First-principles data

r²SCAN+SOC gives BAl4As4Sb (I-4m2) (+1.5% shear, axes [100] and [001]) a calculated smallest direct gap of 0.485 eV.

LDA gives InGaAl2P4 (Cm) (-1.5% biaxial strain in the (001) plane) a calculated smallest direct gap of 1.458 eV.

evGW0@r²SCAN gives ordered Sc0.5In0.5N (Cmmm) a calculated smallest direct gap of 2.305 eV.

DSH predicts that NaLiAg2HfS4 (P-42m) (biaxially strained by -1% in the (001) plane) has a calculated smallest direct gap of 4.636 eV.

HSE06 gives Pb3ZnSTe3 (R3m) (remark: doubtful: the cell may not be fully relaxed) a calculated smallest direct gap of 0.925 eV.

rSCAN predicts that YSc2GaN4 (Cmmm) (biaxially strained by -2.4% in the (001) plane) has a calculated smallest direct gap of 0.707 eV.

HSE06 predicts that α-GeS has a calculated smallest direct gap of 1.750 eV. In experiments on it, the smallest direct gap is 1.6 eV (single crystal, room-temperature absorption).

HSE06 predicts that RbMg3ZnPAs2 (Pmm2) has a calculated smallest direct gap of 1.835 eV.

WC gives NaLiAu2F8 (C2/m) (+3.6% biaxial strain in the (001) plane) a calculated smallest direct gap of 1.840 eV.

HSE06 gives HP-Bi2O3 (P31c) (-1.6% biaxial strain in the (10-10) plane) a calculated smallest direct gap of 2.688 eV, an energy relative to the unstrained cell of 2.399 meV/atom and a mean in-plane stress, positive in tension of -1.483 GPa. Experimentally, unstrained Bi2O3 (β, tetragonal, P-421c) has a band gap of 2.58 eV.

DD-RSH-CAM predicts that ordered Mg0.5Zn0.5O (R-3m) has a calculated smallest direct gap of 6.638 eV. In experiments on Mg0.5Zn0.5O (alloy, P63mc), the band gap is 4.5 eV (film).

M06-SX gives NaInS2 (R3m) a calculated smallest direct gap of 3.131 eV.

HSE06 gives GaAl2BAs4 (P3m1) a calculated smallest direct gap of 0.709 eV.

DD-RSH-CAM predicts that ramsdellite TiO2 (Pnma) (-1.2% biaxial strain in the (100) plane) has a calculated smallest direct gap of 5.402 eV. Experimentally, unstrained TiO2 (anatase, I41/amd) has a smallest direct gap of 3.5 eV.

HSE12 predicts that RbMgCsF4 (I4mm) has a calculated smallest direct gap of 9.039 eV.

DD-RSH-CAM gives Cd2MgHg2ZnS6 (Cm) (biaxially strained by -1% in the (001) plane) a calculated smallest direct gap of 2.309 eV.

PBEsol gives KLiBe2P2 (P-3m1) a calculated smallest direct gap of 1.734 eV.

HSE06 predicts that KTlTeSe4 (Cm) ((001) biaxial strain, ε∥ = +2.4%, ε⊥ = 0) has a calculated smallest direct gap of 1.588 eV.

HSE06 predicts that ordered Mg0.75Cd0.25O (P3m1) has a calculated smallest direct gap of 2.485 eV.

HSE06 gives InAl2BP4 (R3m) (under 8 GPa) a calculated smallest direct gap of 0.950 eV.

HSE06 predicts that RbScO2 (P63/mmc) (at 4.5 GPa) has a calculated smallest direct gap of 5.610 eV.

AM05 predicts that TiGeO4 (P21212) has a calculated smallest direct gap of 2.191 eV.

GW (G0W0 from HSE06) predicts that macedonite (PbTiO3) has a calculated smallest direct gap of 4.218 eV.

r²SCAN+D3(BJ)-ATM predicts that BeCdO2 (I-42d) (under 6 GPa) has a calculated smallest direct gap of 2.139 eV.

HISS gives YAlF6 (Fm-3m) (+3% biaxial strain in the (001) plane) a calculated smallest direct gap of 10.36 eV, an energy relative to the unstrained cell of 21.93 meV/atom and a mean in-plane stress, positive in tension of 6.946 GPa.

HSE06 predicts that ordered Mg0.25Zn0.75O (Cmmm) (uniaxially strained by -1.6% along [100]) has a calculated smallest direct gap of 3.202 eV. In the lab, Mg0.25Zn0.75O (alloy, P63mc) shows a band gap of 3.83 eV (film, optical absorption).

HSE06+D3 predicts that CdI2-type SiS2 (P-3m1) (+1% uniaxial strain along [11-20], other dimensions held) has a calculated smallest direct gap of 2.888 eV, an energy relative to the unstrained cell of 1.162 meV/atom and a uniaxial stress, positive in tension of 2.069 GPa.

B3LYP gives ordered CdS0.5Se0.5 (P-4m2) (biaxially strained by +1.5% in the (110) plane) a calculated smallest direct gap of 1.808 eV.

HSE06 gives Ge3SeTe2 (P3m1) a calculated smallest direct gap of 0.990 eV.

HSE06 gives InGaB2N4 (I-42m) (uniaxially strained by -0.8% along [001]) a calculated smallest direct gap of 3.368 eV.

DD-RSH-CAM gives GePbS4 (I-4) a calculated smallest direct gap of 2.317 eV.

GW (G0W0 from r²SCAN) gives Ag2Na3H5 (C2/m) (on the lattice of K2Na3H5) a calculated smallest direct gap of 2.785 eV.